Calculations on trigonal Cd2PbSe4Zn in P3m1 (external pressure of 3 GPa) with DFT (PBE) yield a calculated band gap of 1.0 eV. With PET-OMat-S (machine-learned potential), we obtain for trigonal Fe2MnNi9 in P-3m1 an elastic constant C44 of 81.21 GPa. With MACE-MPA-0 (machine-learned potential), we obtain for orthorhombic Co2Fe3Ni in Cmmm a bulk modulus of 193 GPa. With HSE06@PBE, we obtain for monoclinic O4SiSn in P2_1 (+3.6% [100]/[010] shear strain) a calculated smallest direct gap of 4.373 eV. Calculations on tetragonal Be3O4Zn in I-42m ((001) in-plane biaxial strain of +1.5%, no out-of-plane cell relaxation) with DFT (PBEsol) yield a static dielectric constant of 9. Calculations on purple plague (Al2Au) in Fm-3m with DFT (PBEsol) yield a volume of 18 Å³ per atom. When Al2Au (Fm-3m) is measured, the volume is 18.00 Å³/atom (diffraction). Calculations on hexagonal Mo3Te8W in P-6m2 (uniaxially strained by -3% along [11-20]) with optB86b-vdW yield a volume of 25 Å³ per atom. With DFT (PBE), we obtain for tetragonal EuGe2Zn2 in P4/nmm (+3% [110]/[001] shear strain) a net magnetic moment of 1.4 μB per atom. Experiment gives unstrained EuGe2Zn2 (I4/mmm) a saturation moment per atom of 1.32 μB (powder, in a saturating field, 2 K, magnetization at 5.5 T).